First-principles data

| Compound | Symmetry | Case | Theory | Remark | Result | lab value |
|---|---|---|---|---|---|---|
| ZrIr | P21/m | neutral Ir vacancy (11-fold site), 32-atom cell, Ir-rich | PBEsol | - | formation enthalpy 2.33 eV | - |
| Pt12W | Im-3, cubic | (001) face, d_slab = 3.7 Å | PBEsol | - | work function φ 5.46 eV | - |
| Ga3AlN4 | Fmm2 | - | HSE06 | - | cell parameter a 6.314 Å; lattice constant b 12.63 Å; lattice constant c 8.925 Å | - |
| Pt2SnY | - | (10-10) film, approx. thickness 12 Å, Pd instead of the outermost Pt | HSE06 | - | computed band gap 0.00 eV | - |
| F5KMnRb | Pmmm, orthorhombic | - | HSE06 | - | magnetic moment per atom 0.50 μB/atom | - |
| CaV2O5 | Pmmn | - | r2SCAN | not the ground state | cell parameter a 3.568 Å; lattice constant b 11.30 Å; lattice constant c 4.959 Å | a = 3.6 Å (X-ray diffraction, on the paper's own axes) |
| ordered Cs0.5K0.5InI2 | P2/m, monoclinic | neutral missing In atom (v_{In}) (site 1 of 2), 32-atom host supercell, chemical potentials taken from the elemental phases | N12 | doubtful: it includes the strain energy of another functional's geometry | formation enthalpy 0.79 eV | - |
| ordered Al0.5In0.5As0.25Sb0.75 | C2, monoclinic | - | HSE06 | doubtful: it includes the strain energy of another functional's geometry | energy relative to the composition-weighted average of In4AsSb3 and Al4AsSb3 in their I-42m forms 0.644 meV per atom | - |
| antifluorite CMg2 | - | (111) face, d_slab = 9.4 Å | PBEsol | - | ionisation energy 3.00 eV | - |
| Al3Cu2NiY3 | P-62m, hexagonal | (10-10) face, d_slab = 18.0 Å | rMS-RPBEl | doubtful: it includes the strain energy of another functional's geometry | surface formation energy 1.39 J/m² | - |
| ILaNiO6 | P312, trigonal | - | PBEsol | - | lowest zone-center optical phonon frequency (negative if imaginary) 120.0 cm-1 | - |
| Ba3IrO6 | - | (010) film, thickness ≈ 12 Å, indices referred to the ordered cell, S substituted for the outermost O | HSE06 | doubtful | computed band gap 0.27 eV | - |